First-principles data

Within r²SCAN+U, Na4MnO4 (Cmcm) is found to have a formation energy of -1.63 eV per atom.
NbO(PO4) (P-4m2) was studied in DFT-r2SCAN, where its formation energy equals -2.68 eV per atom.
Co2Ni4B (Pbcm) was studied in DFT-r2SCAN, where its formation energy equals -0.07 eV per atom.
cuprite-type disilver oxide was studied in r²SCAN+rVV10, where its formation energy equals -0.13 eV per atom. Experiment gives Ag2O (Pn-3m) a formation enthalpy of -31 kJ/mol (298 K, Kubaschewski thermochemical tables).
Within DFT-r2SCAN, LiHoCdP2 (P4/nmm) is found to have a formation energy of -0.93 eV per atom.
Mg2Sc2Te5 (P-1) was studied in r²SCAN+rVV10, where its formation energy equals -1.23 eV per atom.
Within DFT-r2SCAN, SrTcAs2 (Imm2) is found to have a formation energy of -0.72 eV per atom.
Within r²SCAN+rVV10, PNO5 (P212121) is found to have a formation energy of -1.16 eV per atom.
Within DFT-r2SCAN, VMo2Cr (P4/nmm) is found to have a formation energy of -0.02 eV per atom.
AlB2-type MnB2 (P6/mmm) was studied in DFT-r2SCAN, where its formation energy equals -0.34 eV per atom. In experiments on it, the formation enthalpy is -94.14 kJ/mol (298 K).
alpha-Y2TiO5 was studied in DFT-r2SCAN, where its formation energy equals -3.74 eV per atom.
Within DFT-r2SCAN, Y2IrO5 (R-3m) is found to have a formation energy of -2.46 eV per atom.
AgMoPO4F2 (P-1) was studied in r²SCAN+rVV10, where its formation energy equals -2.11 eV per atom.
V2MnBiPo2 (P-3m1) was studied in r²SCAN+rVV10, where its formation energy equals -0.17 eV per atom.
YHfGe2N5 (P3m1) was studied in DFT-r2SCAN, where its formation energy equals -0.89 eV per atom.
Ga2TeF4 (P21/c) was studied in DFT-r2SCAN, where its formation energy equals -2.25 eV per atom.
Within DFT-r2SCAN, Zr2TiNbSb2 (Immm) is found to have a formation energy of -0.70 eV per atom.
Within DFT-r2SCAN, Nb2MoZn6 (P63/mmc) is found to have a formation energy of -0.18 eV per atom.
InAlSn (Imm2) was studied in DFT-r2SCAN, where its formation energy equals 0.22 eV per atom.
Within r²SCAN+rVV10, Pt (Fm-3m) (no spin) is found to have a formation energy of 0.00 eV per atom.
Within DFT-r2SCAN, Al2SnSi2 (Amm2) is found to have a formation energy of 0.07 eV per atom.
In3Ge2 (P2/m) was studied in DFT-r2SCAN, where its formation energy equals 0.05 eV per atom.
Within r²SCAN+rVV10, RhVS3 (P21/m) is found to have a formation energy of -0.93 eV per atom.
Cu3AlAs2 (C2/m) was studied in r²SCAN+rVV10, where its formation energy equals -0.17 eV per atom.